Computed values

Crystal  Space group  System  experiment  Theory  Remark  Mean atomic volume [Å^3/atom]
Al₇As₅P₂  R3m, rhombohedral  -1% equibiaxial strain in (0001)  -  PET-MAD-S 1.6 (machine-learned potential)  -  21.9
rutile O₂Ru  -  -1.2% equibiaxial strain in (001)  unstrained O2Ru (P42/mnm): volume = 10.45 Å³/atom (diffraction)  GFN1-xTB (tight binding)  -  10.4
S₂W  P6₃/mmc, hexagonal  -  volume = 17.68 Å³/atom (diffraction)  PBE+D3(BJ)  -  17.4
AuInPd₂  Fm3̄m, cubic  at 5 GPa  -  GGA-PBEsol  -  15.9
LuO₆Sc₂Y  P4/mmm, tetragonal  -  -  GGA-PBE  -  12.7
NaInTe2  I4/mcm  -  volume = 31.53 Å³/atom (diffraction)  PET-OMAD-S+D3(BJ) (machine-learned potential)  -  27.6
AlB2-type NbB2  P6/mmm  -  -  SevenNet-0 (machine-learned potential)  -  9.4
Al₃CuRh  P3̄m1, trigonal  -  -  GGA-PBE  -  15.4
K₂Te₃  Pnma, orthorhombic  -  volume = 37.70 Å³/atom (diffraction)  GGA-PBEsol  -  36.1
wurtzite SiGe  P63mc  +2.4% biaxial strain in the (10-10) plane  -  Tersoff (force field)  -  22.0
ordered Ge₀.₂₅Si₀.₇₅C  P3m1, trigonal  -  -  GGA-PBEsol  -  10.7
MoSi₄Ti₃  Pmmm, orthorhombic  -0.75% equibiaxial strain in (010)  -  PET-OMat-S (machine-learned potential)  -  14.5
Sb2POF  P4/nmm  -  -  GGA-PBEsol  -  17.0
INa  Cmmm, orthorhombic  -  INa (Fm-3m): volume = 33.90 Å³/atom (diffraction)  r²SCAN+D4  doubtful: it relaxed to a cell whose proportions differ from the given one's by over 8%  35.7
LaMgO₄Sc  I4mm, tetragonal  at 8 GPa  -  GGA-PBEsol  -  11.5
ordered CdS₀.₂Te₀.₈  R3m, rhombohedral  -  -  Stillinger-Weber (force field)  -  32.0